Calculations on B1 potassium fluoride with revPBE+D3(BJ) yield a V/N of 19.3 A^3/atom. When KF (Fm-3m) is measured, the volume is 19.11 Å³/atom (diffraction).
With DFT (PBEsol), we obtain for rhombohedral Al₁₀WNb [R3̄, no. 148] (+2% uniaxial strain along [0001]) a V/N of 15.7 A^3/atom.
With AM05, we obtain for tetragonal ordered InP₀.₅As₀.₅ [P4̄m2, no. 115] a V/N of 26.9 A^3/atom.
With r2SCAN meta-GGA, we obtain for zinc-blende ZnTe (+2% biaxial strain in the (001) plane) a V/N of 29.1 A^3/atom. As measured, unstrained ZnTe (F-43m) has a volume of 28.08 Å³/atom (diffraction).
Calculations on trigonal ordered Sc₀.₅Ga₀.₅N [P3m1, no. 156] with DFT (PBE) yield a V/N of 13.2 A^3/atom.
With PET-MAD-S 1.6 (machine-learned potential), we obtain for Na2Hf3Cl8 [R3m] a V/N of 23.3 A^3/atom.
Calculations on orthorhombic Fe₂Mo₂NbSc [Imm2, no. 44] (-1% uniaxial strain along [010]) with DFT (PBEsol) yield a V/N of 14.8 A^3/atom.
Calculations on cubic ordered Si₀.₆₂₅Ge₀.₃₇₅ [P4̄3m, no. 215] (-1.5% uniaxial strain along [110]) with r2SCAN meta-GGA yield a V/N of 20.9 A^3/atom.
With DFT (PBE), we obtain for cubic nickel [Fm3̄m, no. 225] a V/N of 10.9 A^3/atom. Experiment gives it a volume of 10.94 Å³/atom (diffraction).
With MACE-MPA-0 (machine-learned potential), we obtain for monoclinic NbV₂TiO₈ [C2/m, no. 12] a V/N of 11.1 A^3/atom.
With DFT (PBE), we obtain for tetragonal AlIrRuTi [P4mm, no. 99] a V/N of 14.2 A^3/atom.
Calculations on monoclinic Ni₂Pt₂GeSi₃ [Pm, no. 6] with MACE-MPA-0 (machine-learned potential) yield a V/N of 14.1 A^3/atom.
Calculations on cubic elpasolite VKRb₂F₆ with PET-OMat-S (machine-learned potential) yield a V/N of 18.6 A^3/atom. Experiment gives it a volume of 17.36 Å³/atom (diffraction).
Calculations on orthorhombic ordered Ta₀.₇₅Nb₀.₂₅C [Fmmm, no. 69] with DFT (PBEsol) yield a V/N of 11.0 A^3/atom.
With DFT-LDA, we obtain for trigonal ordered Ga₀.₅Al₀.₅N [P3m1, no. 156] a V/N of 10.6 A^3/atom.
Calculations on TiVSiGe [Pmm2] (+3.6% biaxial strain in the (001) plane) with DFT (PBE) yield a V/N of 15.3 A^3/atom.
With DFT (PBE), we obtain for monoclinic hafnium germanate [P2/c, no. 13] (remark: doubtful) a V/N of 10.7 A^3/atom. As measured, HfGeO4 (I41/a) has a volume of 10.34 Å³/atom (diffraction).
With DFT (PBE), we obtain for trigonal Al₃GaIn₂N₆ [P3m1, no. 156] (at 5 GPa) a V/N of 12.2 A^3/atom.
Calculations on MnP-type PdSi [Pnma] with DFT (PBE) yield a V/N of 15.0 A^3/atom. When it is measured, the volume is 14.65 Å³/atom (diffraction).
With PET-OMat-S (machine-learned potential), we obtain for AlFe2Si [Fm-3m] a V/N of 11.0 A^3/atom.
Calculations on hexagonal-diamond germanium with Tersoff (force field) yield a V/N of 22.6 A^3/atom. In experiments on Ge (Fd-3m), the volume is 22.63 Å³/atom (diffraction).
Calculations on orthorhombic carborundum [Imm2, no. 44] with DFT (PBEsol) yield a V/N of 10.8 A^3/atom. Experimentally, SiC (R3m) has a volume of 10.33 Å³/atom (diffraction).
Calculations on tetragonal Hf₃CaSr₂O₉ [P4/mmm, no. 123] with SevenNet-l3i5 (machine-learned potential) yield a V/N of 14.1 A^3/atom.
Calculations on W3MoSSe7 [P3m1] (+2% biaxial strain in the (0001) plane) with rev-vdW-DF2 yield a V/N of 20.9 A^3/atom.
With DFT-LDA, we obtain for CuPt-type GaAs₀.₅Sb₀.₅ a V/N of 25.0 A^3/atom.
Calculations on hexagonal ordered Si₀.₅Ge₀.₅ [P6₃mc, no. 186] (-3% biaxial strain in the (0001) plane) with DFT (PBEsol) yield a V/N of 20.4 A^3/atom.
Calculations on Ga4TeSe3 [P3m1] with RPBE+D3 yield a V/N of 27.0 A^3/atom.
With r2SCAN meta-GGA, we obtain for InS [I4/mcm] a V/N of 25.6 A^3/atom. Experiment gives InS (Pnnm) a volume of 23.29 Å³/atom (diffraction).
Calculations on PdCoOS [R3m] with DFT (PBE) yield a V/N of 13.3 A^3/atom.
Calculations on trigonal ordered WS₀.₅Se₁.₅ [P3m1, no. 156] (-1.2% biaxial strain in the (0001) plane) with rev-vdW-DF2 yield a V/N of 19.5 A^3/atom.
With GFN1-xTB (tight binding), we obtain for orthorhombic AlGa₂As₃ [Imm2, no. 44] (+3% uniaxial strain along [010]) a V/N of 23.5 A^3/atom.
Calculations on zinc-blende gallium mononitride (+2% biaxial strain in the (001) plane) with DFT (PBEsol) yield a V/N of 11.6 A^3/atom. As measured, unstrained GaN (P63mc) has a volume of 11.52 Å³/atom (diffraction).